fluorite-type nickel disilicide, (111) surface, 15.7 Å film; LDA (remark: doubtful: it includes the strain energy of another functional's geometry); surface energy 1.31 J/m2
Mg3MnTe4 [P-4m2]; LDA; lattice constant a 4.438 Å; lattice constant c 12.56 Å
SiO2 [P6222]; GGA-PBE; computed band gap 5.85 eV; vs expt.: SiO2 (α-quartz, P3121): band gap = 8.9 eV
elemental rhodium (Rh); PW91; density of states within about 0.2 eV of the Fermi level 1.286 states/eV per atom; mean Fermi velocity 6.168 10⁵ m/s
Be [P63/mmc], (11-20) surface, 3.4 Å film; GGA-PBEsol; work function 4.56 eV; vs expt.: Be (P63/mmc): work function = 4.98 eV
CoSi2, (111) film, about 9 Å thick, with Fe for the outermost Si; GGA-PBEsol; computed band gap 0.00 eV
Ge2SbAlTe5 [P3m1], neutral F interstitial, 36-atom cell; GGA-PBE (remark: doubtful: the moment doesn't fit the electron count, so bands are partly filled on this k-mesh); net spin moment of the cell 0.680 μB; largest spin moment on one atom 0.039 μB
ordered In₀.₈Ga₀.₂P [R3m, no. 160], (112̄0) surface, 8.2 Å film; GGA-PBE; electron affinity 3.88 eV
WSiC₂ [P6₃mc, no. 186], (112̄0) surface, 7.7 Å film; GGA-PBEsol; mean distance to the nearest neighbour 1.895 Å; distance between the film's outermost nuclei 6.386 Å; shortest distance between two atoms 1.810 Å
antifluorite dilithium telluride, (111) surface, 14.9 Å film; GGA-PBEsol; ionization energy 4.48 eV
NbWS₄, Sc-for-Nb substitution (ScNb) in a sheet, 1 in 6; GGA-PBE (remark: doubtful: it includes the strain energy of another functional's geometry); substitution energy 0.26 eV
NbMo5 [Cmmm], (010) surface, 4.5 Å film; PET-MAD-S 1.6 (machine-learned potential); surface energy 2.69 J/m2